Calculated properties

Within DFT (PBEsol), Al8N2P4SbAs (Fmm2) (+1.5% uniaxial strain along [001]) is found to have a calculated band gap of 0.00 eV.

Within r2SCAN meta-GGA, YSc2In2N5 (R3m) (+0.5% uniaxial strain along [0001]) is found to have a calculated band gap of 1.11 eV.

Li₃Cu₃P₂S₈ (P1) was studied in HSE06 hybrid DFT, where its calculated band gap equals 3.06 eV.

Within HSE06 hybrid DFT, InTiTe₂ (P4/mmm) is found to have a calculated band gap of 0.00 eV.

LaBi2O4Cl (P4/mmm) (on the lattice of TmBi2O4Cl) was studied in LDA+U, where its calculated band gap equals 1.24 eV. As measured, unstrained LaBi2O4Cl (P21/c) has a band gap of 2.79 eV (powder, optical absorption edge).

cementite-type Cr₃C was studied in MS-PBEl, where its calculated band gap equals 0.00 eV.

Rb₂CdPbTe₄ (P4/nbm) was studied in evGW@r2SCAN, where its calculated band gap equals 0.84 eV.

PuIr₃B₂ (P6/mmm) was studied in HSE06 hybrid DFT, where its calculated band gap equals 0.00 eV.

Within GW (G0W0 from r2SCAN), tetragonal CaTiO₃ perovskite (+1.6% [100] uniaxial strain) is found to have a calculated band gap of 3.89 eV. When unstrained CaTiO3 (perovskite) is measured, the band gap is 3.5 eV (approximate value).

Within HSE06+D3, Sr₂CaBr₆ (C2/m) (-1.5% [001] uniaxial strain) is found to have a calculated band gap of 5.44 eV.

Hg3WN4 (I-42m) was studied in vdW-DF3-opt2, where its calculated band gap equals 0.00 eV.

Within HSE06+D3(BJ), TiPt₂S₅Se (Cm) ([100] axis strained by +1.5%, remaining dimensions unchanged) is found to have a calculated band gap of 1.36 eV.